First-principles data

intermetallic Co8Ni6Pd3Cu11 (P4/mmm) | DFT (r2SCAN) | volume per atom: 11.4 Å3/atom
indium niobium sulfide (In3NbS6) (I-4m2) | r2SCAN+rVV10 | volume per atom: 22.2 Å3/atom
Cu2RhO2F (P6_3/mmc) | DFT (r2SCAN) | volume per atom: 11.1 Å3/atom
Mn2Rh3O7(OH) (Cm) | DFT (r2SCAN) | volume per atom: 10.1 Å3/atom
sodium tin oxide (Na8Sn4O11) (P1) | DFT (r2SCAN) | volume per atom: 12.6 Å3/atom
calcium silver sulfide (CaAg2S2) (I4_1/amd) | DFT (r2SCAN) | volume per atom: 21.6 Å3/atom
hafnium titanium oxide (Hf2TiO5) (P2_1/c) | r2SCAN+U | volume per atom: 11.2 Å3/atom
A-type yttrium oxide | DFT (r2SCAN) | volume per atom: 13.5 Å3/atom; vs expt.: Y2O3 (Ia-3): volume = 14.90 Å³/atom (295 K, diffraction)
bismuth cadmium gold sulfide (BiCd2AuS4) (Cmmm) | DFT (r2SCAN) | volume per atom: 21.2 Å3/atom
lithium barium oxide (Li2Ba2O3) (I4/mmm) | DFT (r2SCAN) | volume per atom: 17.2 Å3/atom
manganese rhodium carbide (Mn4Rh4C) (I4/mmm) | DFT (r2SCAN) | volume per atom: 13.2 Å3/atom
sodium neodymium bismuth oxide (Na5Nd3Bi2O10) (P-1) | r2SCAN+rVV10 | volume per atom: 15.1 Å3/atom
HgMnGeO4 (Pnma) | r2SCAN+U+rVV10 | volume per atom: 12.5 Å3/atom
Mg2ScTi2VN6 (P3m1) | DFT-PBEsol | volume per atom: 9.6 Å3/atom
CaZnSn2 (R3m) | DFT (r2SCAN) | volume per atom: 26.7 Å3/atom
intermetallic CaTi5Ag (P2_1/m) | DFT (r2SCAN) | volume per atom: 19.6 Å3/atom
potassium tin telluride (K2SnTe5) (I4/mcm) | DFT (r2SCAN) | volume per atom: 35.8 Å3/atom
silver platinum molybdenum telluride (Ag2PtMoTe6) (P3) | r2SCAN+rVV10 | volume per atom: 25.8 Å3/atom
rhombohedral bismuth | r2SCAN+rVV10 | volume per atom: 35.6 Å3/atom; vs expt.: volume = 34.99 Å³/atom (4 K, diffraction)
intermetallic ScCr2Zn (P4/nmm) | DFT (r2SCAN) | volume per atom: 15.9 Å3/atom
tin germanide (SnGe2) (C2/m) | DFT (r2SCAN) | volume per atom: 26.7 Å3/atom
FeSbAs (Pmn2_1) | DFT (r2SCAN) | volume per atom: 18.4 Å3/atom
PdSiS3 (C2/m) | rev-vdW-DF2 | volume per atom: 20.8 Å3/atom
cesium gallium telluride (CsGaTe2) (C2/c) | DFT (r2SCAN) | volume per atom: 42.0 Å3/atom